Compound; Space group; System; Functional; Remark; Ionization energy [eV]; lab value
trigonal AlInPSb(11-20) slab; P3m1; 4.2 Å film; HISS; -; 6.00; -
CsBH4; F-43m; (001) surface, 10.8 Å film; LDA; -; 6.53; -
In2GaP2As; Cm; (010) surface, 8.2 Å film; SCAN+rVV10; -; 5.34; -
monoclinic GaCdAgTe3(010) slab; Cm; 4.4 Å film; PBEsol; -; 5.12; -
AgBS2; -; thin film exposing the (100) face, about 13 Å thick (on the ordered crystal's own axes), with Se for the outermost S; HSE06; -; 6.19; -
monoclinic TiSrO3(010) slab; P21/m; 5.8 Å film; r2SCAN; -; 5.37; TiSrO3 (cubic perovskite, Pm-3m): ionisation energy 7.5 eV ((001) face, photoelectron spectroscopy)
monoclinic AlGaSc2N4(010) slab; C2/m; 4.6 Å film; HSE06; -; 4.24; -
tetragonal RbCsBr2F2(100) slab; I4mm; 8.3 Å film; r²SCAN+D3(BJ); -; 4.72; -
monoclinic ZnSnCdO3(010) slab; P21/m; 4.4 Å film; HISS; -; 6.39; -
In3AlN3P; P3m1; (11-20) surface, 7.1 Å film; PBEsol; -; 5.03; -
Sr2SbBr; I41/amd; (101) surface, 5.8 Å film; HSE06; -; 3.39; -
rhombohedral AlGaSe3(11-20) slab; R3c; 6.4 Å film; HSE06; doubtful: the cells may differ in a second way, such as a distortion that only some of them made, so their differences needn't come from the stated change; 6.23; -
monoclinic SnPb5S6(010) slab; C2/m; 12.5 Å film; vdW-DF3-opt1; -; 4.41; -
TlScGeCl6; -; thin film exposing the (11-20) face, about 10 Å thick (on the ordered crystal's own axes), with I for the outermost Cl; PBEsol; -; 6.52; -
CuF3; -; neutral copper vacancy in a sheet, 32-atom cell; rMS-RPBEl; -; 9.59; -
Hg5S2Te3; I-4m2; (100) surface, 6.7 Å film; rMS-RPBEl; doubtful: the cell's symmetry or starting geometry may have kept it from a lower structure; 4.79; -